Computed values

Crystal; Space group; System; Theory; Remark; Result; measured
barium hexafluoroiridate(IV); R-3m; +1.5% biaxial strain in the (11-20) plane, other dimensions held; SevenNet-l3i5 (machine-learned potential); -; lowest optical phonon at the zone centre (negative if imaginary) 29.01 cm⁻¹; -
KMgBi; P4/nmm; at 4 GPa; r²SCAN; -; "lowest optical phonon at the zone centre (negative if imaginary) 61.52 cm⁻¹; mean lattice thermal conductivity at 300 K 6.259 W/(m K); lattice thermal conductivity across the c axis at 300 K 7.919 W/(m K); lattice thermal conductivity along the c axis at 300 K 2.940 W/(m K); mean lattice thermal conductivity at 300 K with a single isotope of each element 6.389 W/(m K)"; KMgBi (P4/nmm) at ambient pressure: thermal conductivity 3.4 W/(m K) (single crystal, in the basal plane, 300 K, steady-state heater and sink), thermal conductivity 0.929 W/(m K) (single crystal, along c, 300 K, steady-state heater and sink)
Ag2TlBiCl6; R3; +2% biaxial strain in the (0001) plane; GGA-PBEsol; -; "lowest optical phonon at the zone centre (negative if imaginary) 33.53 cm⁻¹; mean electronic relative permittivity 4.524; long-wavelength refractive index (mean over directions) 2.127; birefringence (extraordinary less ordinary index) -0.079"; -
Cd3Zn4Se7; R3m; +2% biaxial strain in the (0001) plane; Stillinger-Weber (force field); -; lowest optical phonon at the zone centre (negative if imaginary) 25.54 cm⁻¹; -
YLa2Ga3; P4/mmm; -; GGA-PBEsol; -; lowest optical phonon at the zone centre (negative if imaginary) 68.71 cm⁻¹; -
ZnHfO3; Amm2; -; r²SCAN; doubtful: two programs disagree under PBEsol; lowest optical phonon at the zone centre (negative if imaginary) 36.67 cm⁻¹; -
Li2ZnSnSeTe3; Cm; -; r²SCAN; -; lowest optical phonon at the zone centre (negative if imaginary) 51.88 cm⁻¹; -
Hf2N2Se; P63/mmc; -; PET-OMat-S (machine-learned potential); -; lowest optical phonon at the zone centre (negative if imaginary) 52.13 cm⁻¹; -
barium hexafluorostannate; Fm-3m; -1.6% biaxial strain in the (001) plane; r²SCAN; -; "lowest optical phonon at the zone centre (negative if imaginary) -59.32 cm⁻¹; mean electronic relative permittivity 1.808; long-wavelength refractive index (mean over directions) 1.345; birefringence (extraordinary less ordinary index) -0.003"; -
ordered CsCuClI0.5Br0.5; Amm2; -; PET-MAD-S 1.6 (machine-learned potential); -; lowest optical phonon at the zone centre (negative if imaginary) 38.68 cm⁻¹; -
Cd2InBiO6; R3; -; HSE; -; lowest optical phonon at the zone centre (negative if imaginary) 94.67 cm⁻¹; -
In3Ga3AlP7; R3m; -; GGA-PBEsol; -; lowest optical phonon at the zone centre (negative if imaginary) 34.30 cm⁻¹; -
ordered Ca2NCl0.5I0.5; R-3m; -1.2% biaxial strain in the (11-20) plane; HSE; -; lowest optical phonon at the zone centre (negative if imaginary) 65.23 cm⁻¹; -
Sr3PBr3; Pm-3m; -; r2SCAN+D3(BJ)-ATM; -; "lowest optical phonon at the zone centre (negative if imaginary) 31.20 cm⁻¹; mean electronic relative permittivity 4.197; long-wavelength refractive index (mean over directions) 2.049; birefringence (extraordinary less ordinary index) 0.000"; -
CaPtCu4; P-6m2; -; GGA-PBEsol; -; "lowest optical phonon at the zone centre (negative if imaginary) 99.28 cm⁻¹; resistivity from phonons at 300 K (in the basal plane) 8.470 μΩ cm; resistivity from phonons at 300 K (along c) 7.085 μΩ cm; electron-phonon coupling constant λ 0.172; electrons' mean free path at 300 K 19.67 nm"; -
Li2CdSiSe4; I-4; -2.4% uniaxial strain along [100]; r²SCAN; -; lowest optical phonon at the zone centre (negative if imaginary) 58.38 cm⁻¹; -
HgZnSeTe; P3m1; -; GGA-PBEsol; -; lowest optical phonon at the zone centre (negative if imaginary) 14.84 cm⁻¹; -
ordered Hg0.5Cd0.5Te; Cm; -; PET-OMat-S+D3(BJ) (machine-learned potential); -; lowest optical phonon at the zone centre (negative if imaginary) 13.88 cm⁻¹; -
ScSnTe; P4/nmm; -1% biaxial strain in the (001) plane; GGA-PBEsol; -; lowest optical phonon at the zone centre (negative if imaginary) 34.33 cm⁻¹; -
Ti3NiRh2; P4/mmm; -; GGA-PBEsol; -; lowest optical phonon at the zone centre (negative if imaginary) 68.96 cm⁻¹; -
2H-ScCuO2; P63/mmc; +2% uniaxial strain along [0001]; GGA-PBEsol; -; "lowest optical phonon at the zone centre (negative if imaginary) 59.07 cm⁻¹; mean electronic relative permittivity 6.120; long-wavelength refractive index (mean over directions) 2.474; birefringence (extraordinary less ordinary index) -0.150"; -
Pb2CdSn2S5; R-3m; -1.5% biaxial strain in the (0001) plane; r²SCAN; -; lowest optical phonon at the zone centre (negative if imaginary) 27.53 cm⁻¹; -
Sr2Mg2HfScPt4; C222; -; PET-OMat-S (machine-learned potential); -; lowest optical phonon at the zone centre (negative if imaginary) 62.57 cm⁻¹; -
ScAgCuAl; F-43m; -; PET-MAD-S 1.6 (machine-learned potential); -; lowest optical phonon at the zone centre (negative if imaginary) 105.5 cm⁻¹; -